Simulation summary

- Ti2AlC MAX phase [P63/mmc]: rev-vdW-DF2 elastic constant C33 277 GPa, elastic constant C44 112 GPa, elastic constant C66 122 GPa
- tetragonal hafnium germanate [I41/a, No. 88]: HSEsol elastic constant C33 372 GPa, elastic constant C44 91.2 GPa, elastic constant C66 117 GPa
- TiBe12 [I4/mmm]: PBE elastic constant C33 292 GPa, elastic constant C44 127 GPa, elastic constant C66 116 GPa
- cubic AuIn2 [Fm-3m, No. 225]: optB88-vdW elastic constant C33 74.2 GPa, elastic constant C44 16.9 GPa, elastic constant C66 16.9 GPa
- orthorhombic BiMn2O5 [Pbam, No. 55]: rVV10 elastic constant C33 269 GPa, elastic constant C44 76.6 GPa, elastic constant C66 66.6 GPa
- cubic strontium fluoride: optB88-vdW elastic constant C33 122 GPa, elastic constant C44 31.0 GPa, elastic constant C66 31.0 GPa [lab value: C44 31.3 GPa (CaF2 type, single crystal, 298 K)]
- gallium antimonide: SCAN elastic constant C33 86.7 GPa, elastic constant C44 43.3 GPa, elastic constant C66 43.3 GPa [lab value: C44 43.2 GPa (zinc blende, 300 K)]
- La2Zr2O7 [Fd-3m]: HSE06+D3 elastic constant C33 298 GPa, elastic constant C44 100 GPa, elastic constant C66 100 GPa
- CuInTe2 [I-42d]: LAK elastic constant C33 63.6 GPa, elastic constant C44 28.8 GPa, elastic constant C66 28.8 GPa
- rock-salt AgCl [Fm-3m]: HSEsol elastic constant C33 73.6 GPa, elastic constant C44 6.8 GPa, elastic constant C66 6.8 GPa [lab value: C44 6.16 GPa (rock-salt, single crystal, 300 K)]
- beta-Ga2O3 [C2/m]: LDA elastic constant C33 352 GPa, elastic constant C44 57.4 GPa, elastic constant C66 96.2 GPa
- ErPdBi [F-43m]: optB88-vdW elastic constant C33 130 GPa, elastic constant C44 39.2 GPa, elastic constant C66 39.2 GPa
- rock-salt EuTe [Fm-3m]: rVV10 elastic constant C33 99.2 GPa, elastic constant C44 15.3 GPa, elastic constant C66 15.3 GPa [lab value: C44 16.3 GPa (single crystal, 77.6 K, ultrasonic velocities)]
- kagome-staircase nickel orthovanadate: BLYP elastic constant C33 203 GPa, elastic constant C44 59.4 GPa, elastic constant C66 53.4 GPa
- wolframite-type magnesium tungstate [P2/c, No. 13]: rVV10 elastic constant C33 274 GPa, elastic constant C44 72.6 GPa, elastic constant C66 41.7 GPa
- pyrite-type manganese disulfide: r2SCANh elastic constant C33 123 GPa, elastic constant C44 37.4 GPa, elastic constant C66 37.4 GPa
- Re2P [Pnma]: r2SCAN0 elastic constant C33 566 GPa, elastic constant C44 259 GPa, elastic constant C66 220 GPa
- bcc barium: BEEF-vdW elastic constant C33 11.9 GPa, elastic constant C44 10.3 GPa, elastic constant C66 10.3 GPa [lab value: C44 9.5 GPa (300 K, inelastic neutron scattering)]
- wurtzite cadmium selenide: BEEF-vdW elastic constant C33 69.0 GPa, elastic constant C44 11.7 GPa, elastic constant C66 13.0 GPa [lab value: C33 83.6 GPa (single crystal, 298 K), C44 13 GPa, C66 14.3 GPa]
- L12 Zr3Al: MS2 elastic constant C33 154 GPa, elastic constant C44 78.6 GPa, elastic constant C66 78.6 GPa
- filled skutterudite CeFe4P12 [Im-3]: HSE06+D3 elastic constant C33 409 GPa, elastic constant C44 150 GPa, elastic constant C66 150 GPa
- B1 lanthanum monosulfide: rVV10 elastic constant C33 193 GPa, elastic constant C44 22.0 GPa, elastic constant C66 22.0 GPa
- dhcp lanthanum [P63/mmc, No. 194]: PBE0 elastic constant C33 49.9 GPa, elastic constant C44 12.8 GPa, elastic constant C66 15.3 GPa
- L12 scandium trialuminide [Pm-3m, No. 221]: revPBE+D3 elastic constant C33 206 GPa, elastic constant C44 89.5 GPa, elastic constant C66 89.5 GPa
- C15 HfV2: optB86b-vdW elastic constant C33 159 GPa, elastic constant C44 2.0 GPa, elastic constant C66 2.0 GPa [lab value: C44 17 GPa (200 K, sound velocity)]
- zinc-blende mercury selenide: r2SCAN elastic constant C33 59.4 GPa, elastic constant C44 21.1 GPa, elastic constant C66 21.1 GPa [lab value: C44 22.7 GPa (ultrasonic wave velocities)]
- gamma-titanium aluminide: revPBE+D3 elastic constant C33 186 GPa, elastic constant C44 138 GPa, elastic constant C66 44.7 GPa
- iridium: rVV10 elastic constant C33 538 GPa, elastic constant C44 237 GPa, elastic constant C66 237 GPa [lab value: C44 270 GPa (0 K)]
- beta-K2SO4-type thallium selenate: r2SCAN0 (remark: it relaxed far from the starting structure) elastic constant C33 25.6 GPa, elastic constant C44 4.2 GPa, elastic constant C66 7.7 GPa
- hexagonal lanthanum oxide [P-3m1, No. 164]: B3LYP elastic constant C33 137 GPa, elastic constant C44 56.3 GPa, elastic constant C66 41.8 GPa
- skutterudite iridium triarsenide: HSE06+D3 elastic constant C33 320 GPa, elastic constant C44 100 GPa, elastic constant C66 100 GPa
- YAlO3 [Pnma]: rev-vdW-DF2 elastic constant C33 375 GPa, elastic constant C44 139 GPa, elastic constant C66 159 GPa